DFT results

When Nb2GaO5 [P-1] is calculated with r2SCAN, the formation enthalpy is -2.39 eV per atom.
When the (10-14) surface of AlVO3 [R-3] is calculated with r2SCAN, the surface energy per unit area is 1.67 J/m^2.
We ran r2SCAN+rVV10 on RhAgS2 [P63/mmc] (elements: metals) and found that its lowest antisite pair formation energy is 3.63 eV.
We ran r2SCAN on RhEr2B6 [Pbam] and found that its rigidity modulus is 167 GPa and its Young's modulus E is 395 GPa.
When a H interstitial in Ti2CrN3 [I4/mmm] is calculated with r2SCAN, the interstitial hydrogen binding energy is -2.42 eV, the change in cell volume induced by one extra hydrogen atom is 5.0 Å3 and the net spin moment change of the simulation cell after inserting one hydrogen atom is 0.44 μ_B.
When LiSi3As3 [P63/m] is calculated with r2SCAN+rVV10, the bulk elastic modulus is 24 GPa.
When WNb [Pm-3m] is calculated with r2SCAN, the density ρ is 13.69 g/cm^3, the formation energy ΔEcp relative to the most competing phases is 27 meV/atom, the cohesive energy is 7.22 eV per atom and the density of states at the Fermi level is 0.58 per eV per atom.
When NiZrSb [Pnma] (compare: mixture) is calculated with RPBE against the same mixture relaxed again, the energy above the competing-phase mixture (RPBE) is 29 meV/atom.
When Na3BO3 (trisodium orthoborate) [R-3c] is calculated with r2SCAN, the cell volume per atom is 12.6 Å^3/atom. In the lab, Na3BO3 (P21/c) shows a volume of 12.18 Å³/atom (diffraction).
When NaBaZrSbO6 [R-3] is calculated with HSE06, the theoretical Eg is 5.22 eV.
We ran r2SCAN+rVV10 on BiGa4As3 (111) [P-43m] and found that its surface energy per unit area is 0.83 J/m^2.
When Cs4AgI3 [P4/mmm] is calculated with r2SCAN+rVV10, the theoretical Eg is 1.43 eV.
When Ca2Lu3GaSi2O12 [I41/acd] is calculated with r2SCAN, the density ρ is 6.26 g/cm^3, the formation energy ΔEcp relative to the most competing phases is 12 meV/atom and the cohesive energy is 6.49 eV per atom.
We ran r2SCAN+rVV10 on HfBaSb2 [R-3m] and found that its formation enthalpy is -0.93 eV per atom.
We ran r2SCAN+rVV10 on Ga24Th10RbCs4 [Pmma] (remark: the magnetic order is undecided) and found that its magnetic moment is 0.01 μ_B/atom.
We ran r2SCAN on Ni15Fe4Ge [Cm] and found that its formation enthalpy is -0.12 eV per atom.
When K5Bi4InSe2S8 [R-3m] is calculated with r2SCAN, the clamped-ion permittivity ε∞ computed with the r2SCAN functional is 6.74.
When PdRhCoFe2 (110) [I4mm] is calculated with r2SCAN, the work function is 4.73 eV.
When Sr5O4Te [Cmmm] is calculated with HISS, the theoretical HISS band gap is 3.35 eV and the theoretical HISS minimum direct gap minus fundamental gap is 0.02 eV.
We ran r2SCAN on IrOs2FeMn2 [Pmma] and found that its rigidity modulus is 126 GPa and its Young's modulus E is 318 GPa.
When SnHf2 [Pnma] is calculated with r2SCAN, the formation enthalpy is -0.36 eV per atom.
We ran r2SCAN on V5Ni2Rh [P-4m2] and found that its maximum local magnetic moment is 0.80 μ_B, its μ0M is 0.36 T, its magnitude of the spin polarisation of the Fermi-level density of states is 29 % and its ferromagnetic stabilization energy relative to the lowest competing magnetic order is 9 meV per magnetic atom.
We ran r2SCAN on SnSi9 [Imm2] and found that its bulk elastic modulus is 89 GPa.
We ran HSE06 on ZnMg4O5 [C2/m] and found that its theoretical Eg is 5.51 eV.
When AlIrCl6 [Fdd2] is calculated with HSE06, the theoretical Eg is 3.78 eV.
When the (101) surface of RaLa2O4 [Pnma] is calculated with r2SCAN, the surface energy per unit area is 0.86 J/m^2.
When IrSbS [Pca21] (carriers: holes) is calculated with HSE06 with spin-orbit coupling where it matters, at 300 K, the HSE06 density-of-states hole mass mdh is 1.70 m_0.
We ran r2SCAN+rVV10 on Sc4BiTe3 (100) [I4/mmm] and found that its work function is 3.27 eV.
When a neutral Ta vacancy in GaSn2TaO6 [R3] (Ta-rich) is calculated with r2SCAN, the formation enthalpy is 9.75 eV.
We ran r2SCAN on Cs20Li2Cu8GeNb8MoTe40 [C2] and found that its bulk elastic modulus is 13 GPa.
We ran r2SCAN on Cu2Ti2GeSi [I4mm] and found that its cell volume per atom is 14.1 Å^3/atom.
When AgInSe2 (AISe) [R-3m] is calculated with r2SCAN+rVV10, the magnetic moment is 0.00 μ_B/atom.